CdI6InRb in P312 was studied in MACE-MPA-0+D3(BJ) (machine-learned potential) (remark: doubtful: it relaxed to a cell whose proportions differ from the given one's by over 8%), where its C44 equals 5.25 GPa, its highest zone-center phonon frequency of the computed cell equals 136.3 cm^-1, its Voigt-Reuss-Hill Poisson ratio ν_VRH equals 0.381, its polycrystalline longitudinal sound velocity equals 2.006 km/s, its aggregate shear-wave velocity V_S equals 0.879 km/s and its θ_D^el equals 84.49 K.

A neutral hafnium antisite on the niobium site (HfNb) in Hf4N4Nb in I4/m (36-atom supercell, elemental reference states) was studied in r2SCAN meta-GGA, where its energy of formation equals -0.42 eV.

Within r2SCAN meta-GGA, selenium at the chlorine position (SeCl) in AgBr2ClCs in I4/mmm (site fraction 1/6) (remark: doubtful) is found to have a maximum atom-resolved spin moment of 0.362 Bohr magnetons.

A film, in (010) orientation, of MoTaW2 (thickness ≈ 11 Å, indices referred to the ordered cell, Nb substituted for the outermost Mo) was studied in DFT-LDA, where its average DOS within approximately ±0.2 eV of the Fermi level equals 0.707 states/eV per atom.

The (11-20) surface of Ba2CuZn in R3m (8.9 Å film) was studied in vdW-DF, where its average DOS within approximately ±0.2 eV of the Fermi level equals 0.778 states/eV per atom.

Within r2SCAN meta-GGA, CoPt5 in P4/mmm (remark: doubtful: it includes the strain energy of another functional's geometry) is found to have an E_f of -0.07 eV/atom.

Within SG4, Mo3S4Se4Sn in P3m1 is found to have an average DOS within approximately ±0.4 eV of the Fermi level of 0.158 states/eV per atom.

Indium at the zirconium position (InZr) in Ge2N4Zr in Cc (25% In-doped) was studied in DFT (PBEsol), where its total spin moment per cell equals 1 Bohr magnetons and its maximum atom-resolved spin moment equals 0.355 Bohr magnetons.

Cs2O4Rb2Rh in Cm was studied in M06-SX, where its magnetic moment equals 0.33 μB per atom.

Al3Au2HfPtTiZr in Pm was studied in PET-OMAD-S (machine-learned potential), where its volume per atom equals 17.3 Å³/atom.

Within SevenNet-0 (machine-learned potential), gallium at the boron position (GaB) in primitive tetragonal B4Rh4Y (site fraction 1/16) is found to have a substitution energy E_sub of -0.07 eV.

Within vdW-DF2, a (100) slab of Ag2SeTe2 in C2/m (film 3.5 angstroms in thickness) (remark: doubtful: it includes the strain energy of another functional's geometry) is found to have an E_surf of 0.26 J m-2.

Germanium at the gallium position (GeGa) in GaN2Ti4 in Cmcm (site fraction 1/6) was studied in r2SCAN meta-GGA, where its average DOS within approximately ±0.4 eV of the Fermi level equals 0.451 states/eV per atom.

Cadmium at the zinc position (CdZn) in InPSZn in R3m (site fraction 1/7) was studied in DFT-LDA (remark: doubtful: it includes the strain energy of another functional's geometry), where its substitution energy E_sub equals 0.05 eV.

Within HSE06 hybrid DFT, a neutral native titanium interstitial (Ti_i) in Ge2SbTi5 in I4/mcm (32-atom supercell, elemental reference states) (remark: doubtful: it includes the strain energy of another functional's geometry) is found to have an energy of formation of 3.26 eV.

Within SCAN+rVV10, Te substituting for Sb in Ga5AlP4Sb2 in Pmm2 (1 in 8) is found to have a calculated largest energy gap near the Fermi level of 0.520 eV and a calculated energy gap between occupied and unoccupied states of 0.000 eV.

Ba2CuH6 in I4/mmm was studied in HSE06 hybrid DFT, where its calculated E_g equals 0.00 eV.

A film, in (100) orientation, of PSiTa (thickness ≈ 8 Å, indices referred to the ordered cell, V substituted for the outermost Ta) was studied in DFT-LDA (remark: doubtful), where its electron work function equals 5.16 eV.

A (110) slab of Fe2Ir3Zn in P4/mmm (film 7.6 angstroms in thickness) was studied in PBEsol+DMFT, where its largest lasting magnetic moment of any d shell in the paramagnetic regime equals 2.372 Bohr magnetons and its maximum instantaneous local moment of a d shell equals 2.693 Bohr magnetons.

A (11-20) slab of AlW2 in P-3m1 (film 13.3 angstroms in thickness) was studied in r²SCAN+SOC, where its average DOS within approximately ±0.2 eV of the Fermi level equals 0.586 states/eV per atom.

The (110) surface of CdZn2O3 in I4/mmm (4.5 Å film) was studied in DFT (PBEsol), where its E_surf equals 0.58 J m-2.

Within HSE06 hybrid DFT, Cd5MgS2Se4 in R3 is found to have a unit-cell parameter a of 7.387 Å and a cell parameter along the c axis of 20.81 Å.

CuO14S2Te2Y2 in P-1 was studied in r2SCAN meta-GGA, where its volume per atom equals 13.3 Å³/atom. In experiments on CuO14S2Te2Y2 (P-1), the volume is 13.27 Å³/atom (298 K, diffraction).

Within DFT-LDA, ordered Ta0.625Nb0.375N in Amm2 is found to have an average DOS within approximately ±0.4 eV of the Fermi level of 0.192 states/eV per atom.